At the r2SCAN+rVV10 level, SrPtGe₃ (I4mm) shows a cell volume per atom of 20.3 Å^3/atom.
At the r2SCAN+rVV10 level, K2YbI2Br2 (Pbam) (no spin) shows a cell volume per atom of 38.2 Å^3/atom.
According to r2SCAN meta-GGA, PrPS (Pnma) has a cell volume per atom of 22.6 Å^3/atom.
Experimentally, Cs3AlF6 (Fm-3m) has a volume of 20.26 Å³/atom (diffraction). At the r2SCAN meta-GGA level, cubic tricesium hexafluoroaluminate shows a cell volume per atom of 19.9 Å^3/atom.
According to r2SCAN meta-GGA, Zr2Co2PbBi (P-4m2) has a cell volume per atom of 19.9 Å^3/atom.
In the lab, ThAu2In (Fm-3m) shows a volume of 22.09 Å³/atom (diffraction). According to DFT (PBE), L21 ThAu₂In has a cell volume per atom of 23.2 Å^3/atom.
At the r2SCAN meta-GGA level, PdAuSn₂ (Pmma) shows a cell volume per atom of 21.4 Å^3/atom.
According to r2SCAN meta-GGA, AcAl₁₁SiO₁₇N₂ (P6₃mc) has a cell volume per atom of 9.4 Å^3/atom.
According to DFT (PBE), NiCuAl₂ (Fm3̄m) has a cell volume per atom of 12.6 Å^3/atom.
At the r2SCAN meta-GGA level, Cs₃GdO₃ (C2/m) shows a cell volume per atom of 27.4 Å^3/atom.
According to HSE06+D3, CsAs₄O₆F (C2/m) has a cell volume per atom of 17.5 Å^3/atom.
According to r2SCAN meta-GGA, Sr₄MgRe₂O₁₂ (R3̄m) has a cell volume per atom of 12.5 Å^3/atom.
According to r2SCAN meta-GGA, Li₂PtSb (F4̄3m) has a cell volume per atom of 15.7 Å^3/atom.
According to r2SCAN meta-GGA, Li6CaCeN4 (P2/m) has a cell volume per atom of 10.2 Å^3/atom.
When BaSi (Cmcm) is measured, the volume is 30.97 Å³/atom (diffraction). At the r2SCAN meta-GGA level, BaSi (Pnma) shows a cell volume per atom of 31.3 Å^3/atom.
At the r2SCAN meta-GGA level, LaCuAs₂ (Fmm2) shows a cell volume per atom of 20.9 Å^3/atom.
At the r2SCAN meta-GGA level, MgMoO₃ (C2/m) shows a cell volume per atom of 10.9 Å^3/atom.
At the r2SCAN meta-GGA level, Nd3Cu4Ge4 (Immm) shows a cell volume per atom of 18.8 Å^3/atom.
At the vdW-DF3-opt2 level, TlBiCl₆ (C2/m) shows a cell volume per atom of 28.3 Å^3/atom.
At the r2SCAN+rVV10 level, CrTiO5 (C2/c) shows a cell volume per atom of 12.9 Å^3/atom.
As measured, CrB (Cmcm) has a volume of 8.55 Å³/atom (diffraction). According to r2SCAN meta-GGA, orthorhombic chromium monoboride has a cell volume per atom of 8.3 Å^3/atom.
According to r2SCAN meta-GGA, BaLu₂O₄ (Fd3̄m) has a cell volume per atom of 16.7 Å^3/atom.
According to DFT (PBEsol), YBiO2Br2 (Pmma) has a cell volume per atom of 20.7 Å^3/atom.
At the r2SCAN+rVV10 level, Ta₉Bi (Pmmn) shows a cell volume per atom of 19.8 Å^3/atom.
At the r2SCAN+rVV10 level, TlZrTe₂ (R3̄m) shows a cell volume per atom of 30.1 Å^3/atom.
At the r2SCAN meta-GGA level, ordered Ba₀.₅Sr₀.₅O (P4/mmm) shows a cell volume per atom of 19.4 Å^3/atom.
In experiments on Be2B (Fm-3m), the volume is 8.49 Å³/atom (diffraction). At the r2SCAN meta-GGA level, antifluorite diberyllium boride shows a cell volume per atom of 8.0 Å^3/atom.
Measurements on CaTe3O8 (C2/c) find a volume of 13.37 Å³/atom (diffraction). At the r2SCAN meta-GGA level, CaTe₃O₈ (C2/c) shows a cell volume per atom of 13.5 Å^3/atom.
According to r2SCAN+rVV10, Rh₃TlB₂ (P6̄m2) has a cell volume per atom of 13.0 Å^3/atom.
At the r2SCAN+rVV10 level, K3BO3 (P21/c) shows a cell volume per atom of 15.9 Å^3/atom.
In the lab, CaHPO4 (P1) shows a volume of 11.05 Å³/atom (diffraction). According to DFT (PBEsol), CaHPO4 (P21) has a cell volume per atom of 10.7 Å^3/atom.
According to r2SCAN meta-GGA, Y₂NiPt (Fm3̄m) has a cell volume per atom of 20.2 Å^3/atom.